Simulation summary

## wurtzite ZnS (P63mc), P substituting for S, 1 in 18
r²SCAN results
remark: doubtful: the moment doesn't fit the electron count, so bands are partly filled on this k-mesh
net spin moment of the cell: 0.837 μB
largest spin moment on one atom: 0.168 μB

## cubic LiPd₂Sb (Fm3̄m, no. 225), (110) surface, 11.3-Å-thick slab
WC results
surface energy: 0.97 J/m²

## ordered Ga₀.₅Al₀.₅N, (112̄0) surface slab, thickness ≈ 8 Å, B substituted for the outermost Ga
PBE results
electron affinity: 3.20 eV

## Ga4TeSeS2, sheet
HSE06 results
remark: doubtful
electron affinity: 3.76 eV

## monoclinic GaAl₂N₃ (Cm, no. 8), neutral aluminum antisite on the gallium site (AlGa) (site 1 of 2), 36-site supercell
HSE06@PBE results
computed widest gap near the Fermi level: 4.570 eV
computed gap between filled and empty levels: 4.570 eV
observed: GaAl2N3 (alloy, P63mc): band gap 4.87 eV (film, optical transmittance and reflectance)

## monoclinic ordered PtS₀.₅Se₁.₅ (Cm, no. 8)
rev-vdW-DF2 results
volume: 20.0 Å³ per atom

## TlPb (R-3m), (11-20) surface, 5.1 Å film
LDA results
mean distance to the nearest neighbour: 3.279 Å
distance between the film's outermost nuclei: 3.375 Å
shortest distance between two atoms: 3.128 Å

## L12 LaPd3 (Pm-3m), (111) surface, 4.8 Å film
PBEsol results
mean distance to the nearest neighbour: 2.799 Å
distance between the film's outermost nuclei: 2.886 Å
shortest distance between two atoms: 2.743 Å

## Li2O (Fm-3m)
RPBE results
energy of formation: -1.77 eV per atom
observed: formation enthalpy -599 kJ/mol (298 K)

## rhombohedral PbSnTe₂ (R3̄m, no. 166), (112̄0) surface, 4.5-Å-thick slab
PET-OMat-S (machine-learned potential) results
surface energy: 0.14 J/m²

## tetragonal Zr₂Si (I4/mcm, no. 140), (101) surface, 4.1-Å-thick slab
vdW-DF-cx results
density of states within about 0.2 eV of the Fermi level: 1.045 states/eV per atom

## orthorhombic Ti₃MoN₂ (Imm2, no. 44), (010) surface, 6.2-Å-thick slab
PBEsol results
surface energy: 2.12 J/m²

## tetragonal TiNbO₄ (I4̄m2, no. 119), (100) surface, 5.9-Å-thick slab
PBE results
surface energy: 0.64 J/m²

## 2H-AlP, neutral phosphorus interstitial (Pᵢ), in the aluminum-rich limit, using a cell of 36 atoms
PBE results
remark: doubtful: it includes the strain energy of another functional's geometry
defect formation energy: 4.42 eV

## hexagonal Cu₃Sn (P6₃/mmc, no. 194), (0001) surface, 6.4-Å-thick slab
WC results
remark: doubtful: it includes the strain energy of another functional's geometry
surface energy: 1.17 J/m²

## cubic GdPt₃ (Pm3̄m, no. 221), (111) surface, 11.8-Å-thick slab
MACE-MPA-0 (machine-learned potential) results
surface energy: 1.37 J/m²

## monoclinic MnFe₆ (C2/m, no. 12), (001) surface, 14.4-Å-thick slab
PBEsol results
remark: doubtful
mean distance to the nearest neighbour: 2.365 Å
distance between the film's outermost nuclei: 13.16 Å
shortest distance between two atoms: 2.312 Å

## orthorhombic Ta₂O₅ (Cmmm, no. 65), (010) surface, 13.1-Å-thick slab
PBE results
ionization potential: 5.61 eV

## orthorhombic Ga₂Al₃P₃As₂ (Imm2, no. 44), neutral gallium antisite on the arsenic site (GaAs), 30-site supercell
PBEsol results
remark: doubtful: the moment doesn't fit the electron count, so bands are partly filled on this k-mesh
net spin moment of the cell: 1.293 μB
largest spin moment on one atom: 0.158 μB

## C49 TiSi₂, (100) surface, 5.3-Å-thick slab
r²SCAN results
remark: doubtful: it includes the strain energy of another functional's geometry
surface energy: 2.23 J/m²

## Te2Se (C2), (100) surface, 7.2 Å film
LDA+SOC results
computed smallest direct gap: 0.733 eV

## hexagonal WMoS₂Te₂ (P6̄m2, no. 187), neutral missing tellurium atom (VTe), relative to the pure elements, supercell of 24 atoms
r²SCAN+D3(BJ) results
remark: doubtful: it includes the strain energy of another functional's geometry
defect formation energy: 1.75 eV

## InAl6 (C2/m), (100) surface, 14.2 Å film
PBEsol results
surface energy: 0.90 J/m²

## trigonal In₂Ga₂S₃Se (P3m1, no. 156), neutral missing indium atom (VIn) (next to 1 Ga and 3 Se), 32-site supercell
HSE06 results
remark: doubtful: the moment doesn't fit the electron count, so bands are partly filled on this k-mesh
computed gap between filled and empty levels: 0.000 eV
net spin moment of the cell: 1.454 μB
largest spin moment on one atom: 0.285 μB